Simulation summary

When KTaO3 (Pm-3m) is measured, the band gap is 3.55 eV (295 K, spectroscopic ellipsometry). We ran PBEsol on cubic potassium metatantalate in Pm-3m, No. 221 and found that its calculated bandgap is 2.13 eV.
When tetragonal MgPNS2 in I4_1cd, No. 110 is calculated with r2SCAN+rVV10, the calculated bandgap is 3.84 eV.
We ran r²SCAN on orthorhombic RbTiCdAs2 in Cccm, No. 66 and found that its formation energy is -0.69 eV atom⁻¹.
When orthorhombic ZrFe in Cmcm, No. 63 is calculated with r²SCAN, the formation energy is 0.02 eV atom⁻¹.
When SrCaCrTiO6 in C2/c is calculated with r2SCAN+U, the maximum magnetic moment on an individual atom is 1.68 Bohr magnetons, the magnetisation μ_0M is 0.21 T and the energetic preference for ferromagnetism over the lowest-lying alternative ordering is 5 meV per magnetic atom.
When tetragonal NiAs2O4 in P4_2/mbc, No. 135 is calculated with r2SCAN+U, the maximum altermagnetic spin splitting is 0.16 eV and the altermagnetic (AM) stabilisation energy ΔE = min(E_non-AM) − min(E_AM) is 3.0 meV per magnetic atom.
When trigonal BaVSe4 in P31c, No. 159 (spin-restricted) is calculated with r²SCAN, the calculated density is 5.36 g/cm³, the cohesive energy is 4.02 eV atom⁻¹ and the N(E_F) is 0.775 per eV per atom.
We ran r2SCAN+rVV10 on orthorhombic PbCu2Se2 in Pnma, No. 62 and found that its volume per atom is 20.1 A^3/atom.
When Ag4MnO3S in P1 is calculated with r2SCAN+rVV10, the formation energy is -0.88 eV atom⁻¹.
When tetragonal YZn4Ge2 in P4_2/mnm, No. 136 is calculated with r²SCAN, the calculated bandgap is 0.00 eV.
We ran r²SCAN on orthorhombic Mn4IrGa in Amm2, No. 38 and found that its compression modulus is 117 GPa.
When monoclinic Mg2CrBi in P2/m, No. 10 is calculated with r2SCAN+rVV10, the net magnetization is 0.23 μB per atom.
When hexagonal Mo2Co3Si in P6_3/mmc, No. 194 (double counting: fixed, bands: r2scan, kelvin: 600) is calculated with r2SCAN+DMFT at 600 K with a fixed double counting, paramagnetic, the energy gap from paramagnetic DMFT is 0.0 eV, the effective mass enhancement from dynamical mean-field theory is 1.30, the largest long-lived local moment along one axis in paramagnetic DMFT is 0.20 Bohr magnetons and the largest DMFT instantaneous local moment m_inst along the spin quantisation axis is 1.76 Bohr magnetons.
When NiZrSe5 in C2/m is calculated with r2SCAN+rVV10 (remark: the magnetic order is undecided), the net magnetization is 0.02 μB per atom.
We ran r2SCAN+DMFT at 600 K with a fixed double counting, paramagnetic on cubic Mn2TiSi in Fm-3m, No. 225 (double counting: fixed, bands: r2scan, kelvin: 600) and found that its energy gap from paramagnetic DMFT is 0.0 eV, its largest long-lived local moment along one axis in paramagnetic DMFT is 0.67 Bohr magnetons and its largest DMFT instantaneous local moment m_inst along the spin quantisation axis is 1.96 Bohr magnetons.
We ran r²SCAN on triclinic AgScIr2O6 in P-1, No. 2 (remark: the magnetic order is undecided) and found that its maximum magnetic moment on an individual atom is 0.13 Bohr magnetons, its magnetisation μ_0M is 0.04 T, its absolute spin polarisation at the Fermi level is 7 % and its energetic preference for ferromagnetism over the lowest-lying alternative ordering is -3 meV per magnetic atom.
When monoclinic Ca2ZrO3 in Pm, No. 6 is calculated with r²SCAN, the formation energy is -3.07 eV atom⁻¹.
We ran r2SCAN+U+rVV10 on monoclinic CuSiF6·4H2O in P2_1/c, No. 14 and found that its altermagnetic (AM) stabilisation energy ΔE = min(E_non-AM) − min(E_AM) is -0.1 meV per magnetic atom.
We ran r2SCAN+rVV10 on tetragonal CsScO2 in I-42d, No. 122 and found that its calculated density is 4.29 g/cm³, its energy relative to competing phases is -3 meV per atom and its cohesive energy is 5.64 eV atom⁻¹.
When the (110) facet of orthorhombic Fr4SrCdTe4 in I222, No. 23 is calculated with r2SCAN+rVV10, the surface energy per unit area is 0.23 J/m2.
We ran r²SCAN on trigonal NaCuMnSe2 in P3m1, No. 156 and found that its calculated density is 4.79 g/cm³, its energy relative to competing phases is 12 meV per atom and its cohesive energy is 3.50 eV atom⁻¹.
When monoclinic ZnScInSe4 in P2_1/m, No. 11 is calculated with r2SCAN+rVV10, the calculated density is 4.98 g/cm³.
We ran r²SCAN on cubic Nb3Mn2FeC in Fd-3m, No. 227 and found that its formation energy is -0.24 eV atom⁻¹.
When the (201) facet of orthorhombic AgSbSe in Pnma, No. 62 is calculated with r2SCAN+rVV10 (remark: perhaps lowered by a distortion), the surface energy per unit area is 0.40 J/m2.